DFT results

hybrid DFT (HSE06) gives La7MnTa8O8N16 (space group P1) a cell volume per atom of 13.2 Å³/atom.
r2SCAN+rVV10 gives alpha-Ti (space group P63/mmc) (no spin) a cell volume per atom of 17.2 Å³/atom. In the lab, Ti (P63/mmc) shows a volume of 17.66 Å³/atom (diffraction).
DFT (r2SCAN) predicts that ordered Ta0.125Nb0.875SiO4 (space group I-42m) has a cell volume per atom of 10.7 Å³/atom.
r2SCAN+rVV10 predicts that Y2AuTe (space group Cmcm) has a cell volume per atom of 26.4 Å³/atom.
r2SCAN+rVV10 predicts that BaTe3 (space group P-421m) has a cell volume per atom of 35.0 Å³/atom.
DFT (r2SCAN) predicts that Fe2GaSi (space group P4/mmm) has a cell volume per atom of 10.9 Å³/atom.
DFT (r2SCAN) predicts that Ti36Si18C18Cl (space group Amm2) (without spin polarization) has a cell volume per atom of 12.9 Å³/atom.
DFT (r2SCAN) predicts that Sr2FeAlO6 (space group P4/mmm) has a cell volume per atom of 10.9 Å³/atom.